Simulation summary

[r²SCAN] ilmenite-type VCuO3(10-17) in R-3: surface energy = 0.62 J/m2
[r²SCAN+rVV10] orthorhombic Th3B2N3(101) in Cmmm: work function = 2.27 eV
[r²SCAN+DMFT at 600 K with a fixed double counting, paramagnetic] orthorhombic RuLuGe2 in Pbam: paramagnet's gap by DMFT = 0.0 eV, mass enhancement by DMFT = 1.07, electronic heat capacity coefficient γ by DMFT, per formula unit = 3.2 mJ/(mol K²), instantaneous local moment by DMFT = 1.465 μB, lasting local moment by DMFT = 0.05 μB
[r²SCANh] orthorhombic Cr2SiO4 in Fddd: net magnetic moment = 0.00 μB/atom
[r²SCAN] Ni5Ge2 in P63cm: shear modulus = 49 GPa, Young's modulus = 136 GPa
[r²SCAN] HgTi3N2 in P63/mmc: bulk modulus = 183 GPa
[HSE06] tellurobismuthite (Bi2Te3): computed least direct gap = 0.86 eV, computed band gap with spin-orbit coupling = 0.08 eV; vs observed: smallest direct gap 0.18 eV, band gap 0.15 eV (rhombohedral tetradymite, spectroscopy)
[r²SCANh] orthorhombic ZnBaOSe in Cmcm: computed least direct gap = 3.06 eV, density = 5.92 g/cm³, energy above competing phases = 35 meV/atom
[r²SCAN] rhombohedral Al6Ge5 in R-3c: net magnetic moment = 0.00 μB/atom
[r²SCAN] La4Mo2O11 in P42/n: bulk modulus = 132 GPa
[r²SCAN+U] monoclinic VInF4 in C2/c: formation energy = -2.76 eV/atom
[the RPA on the spins' coupling (on r²SCAN+U's orbitals)] AgSnF6 in P-1 (remark: too small to rank the orders): lead of parallel spins by the RPA = 0.0 meV per magnetic atom
[r²SCAN] orthorhombic BeKPO4(110) in Pna21: surface energy = 0.63 J/m2
[G0W0@r²SCAN, before the exciton] monoclinic Sn2Tl2S5 in C2/c: computed band gap by G0W0, before the exciton = 2.47 eV
[r²SCAN] monoclinic SrRa3N2F2 in Cm: computed band gap = 1.32 eV
[the RPA on formation and cohesion (on r²SCAN's orbitals)] cubic ReTa in Pm-3m: cohesive energy by the RPA = 8.44 eV per atom, formation energy by the RPA = -0.469 eV per atom